Simulation summary

AgAl3In2Se8 (P-4) | r²SCAN | formation energy per atom: -0.81 eV per atom
Cu2GaAlSe4 (I-42m, No. 121), Sn_Al, 1-in-5 replacement | GGA-PBEsol (remark: doubtful: the moment doesn't fit the electron count, so bands are partly filled on this k-mesh) | total spin magnetic moment of the cell: 0.628 Bohr magnetons | highest spin moment of any atom: 0.081 Bohr magnetons
K2AuCoO4 (Amm2, No. 38), (010) surface, slab thickness = 11.1 Å | HISS | IP: 5.48 eV
α-BiFeO3 | PBEsol+SOC | highest spin moment of any atom: 3.639 Bohr magnetons | largest magnitude of the atomic orbital moment μL: 0.025 Bohr magnetons; vs experimental value: ordered moment 4.11 μB (rhombohedrally distorted perovskite, single crystal, for Fe)
V8Sn, (101) thin film, slab thickness ca. 12 Å, Miller indices {310} in the underlying cubic lattice, Si substitution at the outermost Sn positions | GGA-PBEsol | average nearest-neighbour interatomic distance: 2.434 Å | vertical height h between the lowest and highest atoms: 9.959 Å | nearest-neighbor distance between a substituted site and the rest of the film: 2.544 Å
YScCu2 (P4/mmm, No. 123) | PET-OMat-S (machine-learned potential) | second-order elastic constant C44: 37.23 GPa | ν_VRH: 0.310 | longitudinal sound speed in the polycrystalline material: 4.614 km/s | polycrystalline transverse sound velocity: 2.421 km/s | elastic Debye temperature θD: 302.3 K
In5AsSb4 (I-4, No. 82), (100) surface, slab thickness = 10.2 Å | HISS+SOC (remark: doubtful: the cells may differ in a second way, such as a distortion that only some of them made, so their differences needn't come from the stated change) | computed band gap: 1.27 eV
Co5Ga4Al (P4/mmm, No. 123), (101) surface, slab thickness = 11.1 Å | HSE (remark: doubtful: it includes the strain energy of another functional's geometry) | specific surface energy: 1.18 J m-2